DFT results

Experimentally, Bi (R-3m) has a volume of 35.07 Å³/atom (78 K, diffraction). rhombohedral bismuth was studied in PET-OMAD-S (machine-learned potential), where its volume equals 34 Å^3/atom. Within MACE-MPA-0 (machine-learned potential), VZrSe$_{4}$ in Pc is found to have a volume of 22 Å^3/atom. Within r²SCAN, TiNb$_{2}$HfO$_{8}$ in Pm (at 4 GPa) is found to have a volume of 11 Å^3/atom. In (indium) in I$\bar{4}$3d (ε$_{biax}$ = -1% in the (001) plane) was studied in PET-OMAD-S (machine-learned potential), where its strain energy equals 0.532 meV per atom and its direction-averaged in-plane stress σ$_{ip}$ (positive for tension) equals -0.438 GPa. MnCaCsO$_{3}$ in Cmce was studied in PBE+U, where its volume equals 17 Å^3/atom. Experimentally, IrSb3 (Im-3) has a volume of 24.73 Å³/atom (diffraction). Within SevenNet-0 (machine-learned potential), IrSb3 in Im-3 is found to have a volume of 26 Å^3/atom. VTiO$_{4}$ in Cmmm was studied in GGA-PBE, where its near-Fermi-level density of states (DOS, window half-width ≈ 0.2 eV) equals 0.487 states/eV per atom, its spin polarization near the Fermi level equals 99.64 % and its maximum local spin moment equals 0.953 μ_B. Within rev-vdW-DF2, BaMnAsCl in Cm (+1.2% biaxial strain in the (001) plane) is found to have a total magnetic moment per atom of 0.0 Bohr magnetons per atom.